DFT results

Hg4GeS6 (Cc, No. 9) by r2SCAN -> formation enthalpy -0.26 eV atom⁻¹
Mn2Cu3Sr4O4Se4 (Ibam, No. 72) by r2SCAN -> formation enthalpy -1.85 eV atom⁻¹
Y2Mo4O15 (P21/c) by r2SCAN -> formation enthalpy -2.61 eV atom⁻¹
TaIBr4 (Pmmn, No. 59) by HSEsol -> formation enthalpy -0.89 eV atom⁻¹
Cu3Pt2 (R-3m, No. 166) by r2SCAN -> formation enthalpy -0.14 eV atom⁻¹
ZrMn6Ga2Sn4 (P6/mmm) by r2SCAN -> formation enthalpy -0.19 eV atom⁻¹
RhMn2Ge3 (Cmmm, No. 65) by r2SCAN -> formation enthalpy -0.20 eV atom⁻¹
Ca3Al2O6 (R-3) by r2SCAN+rVV10 -> formation enthalpy -3.28 eV atom⁻¹ [experiment: Ca3Al2O6 (Pa-3): formation enthalpy -3561 kJ/mol (298 K)]
anticotunnite Mg2Si by r2SCAN -> formation enthalpy -0.12 eV atom⁻¹ [experiment: Mg2Si (Fm-3m): formation enthalpy -67 kJ/mol]
Sr2Ti6O11N2 (C2/m) by r2SCANh -> formation enthalpy -3.11 eV atom⁻¹
Zr3Ni6Al2 (Im-3m) by r2SCAN -> formation enthalpy -0.57 eV atom⁻¹
Lu4LiGe4 (Pnma, No. 62) by r2SCAN -> formation enthalpy -0.86 eV atom⁻¹
PbCoGe (F-43m, No. 216) by PBEsol -> formation enthalpy 0.19 eV atom⁻¹
Li4CoMn3(PO4)4 (Pm) by r2SCAN+U -> formation enthalpy -2.47 eV atom⁻¹
ZrSr2O4 (P4_2/ncm, No. 138) by r2SCAN -> formation enthalpy -3.40 eV atom⁻¹
InO (I4/mmm, No. 139) by HSEsol -> formation enthalpy -1.42 eV atom⁻¹